DFT results

formula & space group & system & observed & theory & remark & result \\
\hline
Ta$_2$MoSe$_4$Te$_2$ & P3m1 & - & - & rVV10 & - & density of states within about 0.2 eV of the Fermi level 0.741 states/eV per atom \\
Sn6SiC & P3m1 & -0.75% biaxial strain in the (0001) plane & - & PET-OMat-S (machine-learned potential) & - & energy relative to the unstrained cell 0.669 meV/atom; mean in-plane stress, positive in tension -0.498 GPa \\
Hf$_2$Ti$_2$O & P$\bar{3}$m1 & - & - & HSEsol & - & theoretical band gap 0.0 eV \\
AgBSe2 & C2/m & - & - & HSE06 & - & formation energy -0.1 eV/atom \\
Br$_{6}$GeScTl & #149 & - & - & PBEsol & - & elastic constant C13 12.68 GPa; elastic constant C33 14.33 GPa; elastic constant C44 7.84 GPa; Poisson's ratio (Hill average) 0.339; longitudinal speed of sound in a polycrystal 2.362 km/s; transverse speed of sound in a polycrystal 1.167 km/s \\
RbHS & I4mm & - & - & LDA & - & volume 26 Å³/atom \\
magnesium hexafluorostannate (MgSnF$_6$) & P312 & - & - & LDA & - & volume 12 Å³/atom \\
LaScGa$_2$ & P4/mmm & -0.5% uniaxial strain along [001] & - & LDA & - & density of states within about 0.2 eV of the Fermi level 0.592 states/eV per atom; mean Fermi velocity 3.673 10⁵ m/s; energy relative to the unstrained cell 0.158 meV/atom; uniaxial stress, positive in tension -0.441 GPa \\
monoclinic barium bismuthate & C2/m & - & volume = 16.42 Å³/atom (diffraction) & r2SCAN & - & volume 17 Å³/atom \\
PS & C2/c & at 1 GPa & - & PET-MAD-S 1.6+D3(BJ) (machine-learned potential) & doubtful: it relaxed to a cell whose proportions differ from the given one's by over 8%; without LO-TO splitting & highest zone-center phonon 460 cm-1 \\
Ti$_6$N & Cmmm & - & - & HSE06 & - & theoretical band gap 0.0 eV \\
titanium orthosilicate (TiSiO$_4$) & F$\bar{4}$3m & - & - & r2SCAN & doubtful & hole mass (harmonic mean over directions) 1.650 m_e \\